DFT results

* SrPdBr6 (space group R-3m, #166): DFT (r2SCAN) (remark: doubtful) electron effective mass 0.23 m_e
* Mg2VO3 (space group C2/m, #12): hybrid DFT (HSE06) largest spin moment on one atom 2.348 μB
* TiZr2S2Se4 (space group C2/m, #12): r²SCAN+D3(BJ) mean distance from Zr to its 6 nearest neighbours 2.615 Å
* SrMgAsH (space group P3m1, #156): DFT-LDA (remark: doubtful: it relaxed to a cell whose proportions differ from the given one's by over 8%) volume 18.3 Å³/atom
* C38-type MnAlGe, P = 20 GPa: TM density of states within about 0.2 eV of the Fermi level 0.350 states/eV per atom, spin polarisation near the Fermi level -7.56 %, largest spin moment on one atom 1.965 μB [measured: MnAlGe (P4/nmm) at ambient pressure: ordered moment 1.4 μB (powder, for Mn, neutron diffraction)]
* GaAl2As2Sb (space group I-4m2, #119): PBEsol on HSE06 bands+SOC electron mobility at 300 K (mean over directions) 714.3 cm²/(V s), electron mobility at 300 K (in the basal plane) 784.6 cm²/(V s), electron mobility at 300 K (along c) 573.8 cm²/(V s), hole mobility at 300 K (mean over directions) 568.0 cm²/(V s), hole mobility at 300 K (in the basal plane) 668.9 cm²/(V s), hole mobility at 300 K (along c) 366.2 cm²/(V s)
* AlP (space group P42/mnm, #136), constrained to the AlAs lattice: WC calculated smallest direct gap 1.820 eV [measured: unstrained AlP (F-43m): smallest direct gap 3.56 eV (300 K)]
* FeB2 (space group Pnma, #62), P = 15 GPa: DFT (PBEsol) (remark: without LO-TO splitting) highest zone-center phonon 987 cm-1
* V3Re (space group P4/mmm): DFT (r2SCAN) formation energy -0.29 eV/atom
* RhNiAl2 (space group P4/mmm, #123): SevenNet-l3i5 (machine-learned potential) shear modulus (Hill average) 44.45 GPa, Young's modulus (Hill average) 123.1 GPa, elastic constant C11 227.4 GPa, elastic constant C12 171.0 GPa, elastic constant C13 157.4 GPa, elastic constant C33 189.2 GPa
* ZnGeS2 (space group P3m1, #156): r²SCAN+rVV10 volume 20.3 Å³/atom
* ordered GaTe0.5Se0.5 (space group R-3m, #166): optB86b-vdW density of states within about 0.2 eV of the Fermi level 0.404 states/eV per atom, mean Fermi velocity 9.470 10⁵ m/s
* K2GeCl6 (space group I4/m, #87), under +1.5% shear between [100] and [001]: DFT (r2SCAN) energy relative to the unstrained cell 0.128 meV/atom, shear stress 0.119 GPa
* ordered Ga0.5Al1.5NAs (space group P3m1, #156): rMS-RPBEl formation energy -0.31 eV/atom
* MgYPt2 (space group P4/mmm, #123): r²SCAN+SOC formation energy -1.03 eV/atom
* Si3C (space group P3m1, #156), P = 20 GPa: GFN1-xTB (tight binding) density of states within about 0.2 eV of the Fermi level 0.297 states/eV per atom, mean Fermi velocity 7.038 10⁵ m/s
* ZnCuSnSiAs4 (space group I-4, #82): PET-OMAD-S (machine-learned potential) shear modulus (Hill average) 24.57 GPa, Young's modulus (Hill average) 65.90 GPa, highest zone-centre vibration of the computed cell 396.2 cm⁻¹, energy of mixing from Zn2SnSiAs4 and Cu2SnSiAs4 in the I-42m structure 6.608 meV/atom, Poisson's ratio (Hill average) 0.341, longitudinal speed of sound in a polycrystal 4.376 km/s
* BaSrCaFeSe6 (space group F-43m, #216): DFT (r2SCAN) magnetic moment 0.35 μB/atom
* ordered Cs1.5Rb0.5AuP (space group Pm, #6): DFT (r2SCAN) (remark: doubtful) mean electronic relative permittivity 6.180, long-wavelength refractive index (mean over directions) 2.486
* WF3 (space group C2/m), +2.4% biaxial strain in the (001) plane, other dimensions held: rVV10 (remark: without LO-TO splitting) highest zone-center phonon 548 cm-1
* GeZr2S3Se3 (space group P3m1, #156), +0.75% biaxial strain parallel to (10-10): r²SCAN+rVV10 volume 23.4 Å³/atom
* Ca2IrPtN2 (space group Pmmm): revTPSS density of states within about 0.2 eV of the Fermi level 0.299 states/eV per atom
* Ag2CdSiS4 (space group I-42m, #121): MVS electron effective mass 0.25 m_e
* NbS2 (space group C2/m, #12): rev-vdW-DF2 density of states within about 0.4 eV of the Fermi level 0.523 states/eV per atom